{"formula": "MoP", "sg": "P-6m2, No. 187", "case": "at 4 GPa", "xc": "DFT (PBEsol)", "elastic constant C13 [GPa]": 181.8, "elastic constant C33 [GPa]": 544.8, "elastic constant C44 [GPa]": 194.7, "Poisson's ratio (Hill average)": 0.251, "longitudinal speed of sound in a polycrystal [km/s]": 7.780, "transverse speed of sound in a polycrystal [km/s]": 4.483}
{"formula": "LaZn", "sg": "Pm-3m, No. 221", "case": "biaxially strained by -0.5% in the (110) plane", "xc": "DFT (PBEsol)", "density of states within about 0.2 eV of the Fermi level [states/eV per atom]": 0.998, "mean Fermi velocity [10⁵ m/s]": 4.450, "Drude plasma energy (mean over directions) [eV]": 5.102, "resistivity times mean free path, ρλ (mean over directions) [10⁻¹⁶ Ω m²]": 10.63, "energy relative to the unstrained cell [meV/atom]": 0.406, "mean in-plane stress, positive in tension [GPa]": -0.561}
{"formula": "GaAlAs2", "sg": "R-3m, No. 166", "xc": "DFT (PBEsol)", "density of states within about 0.2 eV of the Fermi level [states/eV per atom]": 0.502, "mean Fermi velocity [10⁵ m/s]": 7.447}
{"formula": "NbRuPtIr", "sg": "P4mm", "xc": "DFT (PBEsol)", "volume [Å³/atom]": 14.9}
{"formula": "PtS", "sg": "P42/mmc", "case": "at 6 GPa", "xc": "DFT (PBEsol)", "volume [Å³/atom]": 17.6, "measured": "PtS (P42/mmc) at ambient pressure: volume = 18.36 Å³/atom (diffraction)"}
{"formula": "HfTi3B8", "sg": "P6/mmm, No. 191", "xc": "MS2", "remark": "doubtful: it includes the strain energy of another functional's geometry", "energy of mixing from TiB2 and HfB2 in the P6/mmm structure [meV/atom]": 16.89}
{"formula": "BeCdZnTe3", "sg": "P3m1, No. 156", "xc": "PET-OMAD-S (machine-learned potential)", "remark": "without LO-TO splitting", "top optical phonon [cm-1]": 467}
{"formula": "α-GeTe", "sg": "R3m", "case": "at 2 GPa", "xc": "MACE-MPA-0 (machine-learned potential)", "volume [Å³/atom]": 26.6, "measured": "GeTe (Fm-3m) at ambient pressure: volume = 27.16 Å³/atom (diffraction)"}
{"formula": "cubic CdS", "sg": "F-43m, No. 216", "case": "biaxially strained by -2.25% in the (111) plane", "xc": "DFT (PBEsol)", "bulk modulus [GPa]": 68, "measured": "unstrained CdS (wurtzite, P63mc): bulk modulus = 62 GPa (298 K)"}
{"formula": "Föppl-structure LiO", "case": "biaxially strained by +1.5% in the (11-20) plane", "xc": "PET-OMat-S (machine-learned potential)", "energy relative to the unstrained cell [meV/atom]": 1.782, "mean in-plane stress, positive in tension [GPa]": 2.293}
{"formula": "rock-salt CaTe", "sg": "Fm-3m", "case": "-2% biaxial strain in the (111) plane", "xc": "TPSS", "energy relative to the unstrained cell [meV/atom]": 5.953, "mean in-plane stress, positive in tension [GPa]": -1.425}
{"formula": "ZnHgTe2", "sg": "P-4m2", "xc": "DFT (PBEsol)", "transverse speed of sound in a polycrystal [km/s]": 1.589, "elastic Debye temperature [K]": 168.6}
{"formula": "Hf2Au", "sg": "I4/mmm, No. 139", "case": "biaxially strained by +2.4% in the (001) plane, cell otherwise fixed", "xc": "DFT (PBEsol)", "mean distance to the nearest neighbour [Å]": 2.983, "shortest distance from Hf to its first shell of neighbours [Å]": 2.983, "longest distance from Hf to its first shell of neighbours [Å]": 3.283}
{"formula": "HgZn2SeTe2", "sg": "I-4m2, No. 119", "xc": "rSCAN", "remark": "doubtful: it includes the strain energy of another functional's geometry", "energy of formation [eV/atom]": -0.49}
{"formula": "Pt", "sg": "Fm-3m", "case": "+1.2% biaxial strain in the (001) plane", "xc": "MACE-MPA-0 (machine-learned potential)", "energy relative to the unstrained cell [meV/atom]": 2.044, "mean in-plane stress, positive in tension [GPa]": 1.659}
{"formula": "CdSe", "sg": "Fm-3m, No. 225", "xc": "rSCAN", "volume [Å³/atom]": 22.9, "measured": "CdSe (P63mc): volume = 28.05 Å³/atom (diffraction)"}